crystal & space group & functional & incompressibility [GPa] & expt. \\
\hline
SiO$_2$ & Pnma, orthorhombic & r2SCAN & 44 & SiO2 (amorphous, vitreous silica): bulk modulus 37.4 GPa (298 K) \\
SrGe2VO6 & C2 & r2SCAN+U & 118 & - \\
Mn$_3$SiC & Cmcm, orthorhombic & r2SCAN & 187 & - \\
NaHgAs & P-62m & r2SCAN+rVV10 & 48 & - \\
Sr$_2$VO$_4$ & I4/mmm, tetragonal & r2SCAN+U & 135 & - \\
CrOsO$_4$ & I4$_1$md, tetragonal & r2SCAN+U & 237 & - \\
MnIr$_3$ & P6$_3$/mmc, hexagonal & r2SCAN & 281 & - \\
MgZrN2 & R-3m & r2SCAN & 190 & - \\
Li$_2$Au$_5$Al & Pbam, orthorhombic & r2SCAN & 108 & - \\
CaMnBeAs$_2$ & P3m1, trigonal & r2SCAN & 64 & - \\
Nb$_4$Mn$_6$ZnGa & P$\bar{3}$m1, trigonal & PBEsol & 225 & - \\
CuMnInO$_4$ & P2/m, monoclinic & r2SCAN+U & 159 & - \\
BaTaO$_3$ & Pm$\bar{3}$m, cubic & PBEsol & 196 & - \\
NiAl$_2$ & P$\bar{6}$2m, hexagonal & r2SCAN & 141 & - \\
Na$_2$Sr$_2$Ti$_9$V$_2$TcO$_{28}$ & R$\bar{3}$, rhombohedral & r2SCAN+U & 156 & - \\
GdCuCr4S8 & F-43m & r2SCAN & 86 & - \\
Li$_{11}$CoGa$_4$ & P$\bar{4}$3m, cubic & r2SCAN & 31 & - \\
VFe & I4/mcm & PBEsol & 225 & VFe (Pm-3m): bulk modulus 176 GPa (ultrasonic pulse-echo) \\
HfTi$_2$Se$_4$ & Pnnm, orthorhombic & r2SCAN+rVV10 & 91 & - \\
Y$_6$Fe$_3$Ni & Cm, monoclinic & r2SCAN & 54 & - \\
Be$_5$CN$_2$ & R$\bar{3}$m, rhombohedral & r2SCAN & 187 & - \\
CsAgS & P4/nmm, tetragonal & r2SCAN & 24 & - \\
Cu$_9$Mg$_8$Fe$_3$Sb$_4$O$_{27}$ & P321, trigonal & r2SCAN+U & 142 & - \\
Fe$_6$AlSn & P$\bar{6}$m2, hexagonal & r2SCAN & 138 & - \\
NbCr$_2$C$_2$ & P$\bar{3}$m1, trigonal & r2SCAN & 172 & - \\
C$_5$H$_4$O$_3$N$_2$S$_2$ & P$\bar{1}$, triclinic & r2SCAN+rVV10 & 23 & - \\
MnCoIrSi & C2, monoclinic & r2SCAN & 193 & - \\
HgInTe$_2$ & R$\bar{3}$m, rhombohedral & r2SCAN+rVV10 & 54 & - \\
HfVB4 & Pbam & r2SCAN & 258 & - \\
MnNb$_{3}$C & No. 129 & r2SCAN & 180 & - \\
FeRh$_2$Al$_3$ & P4/mmm, tetragonal & r2SCAN & 161 & - \\
Ru3Rh & P63/mmc & PBEsol & 330 & - \\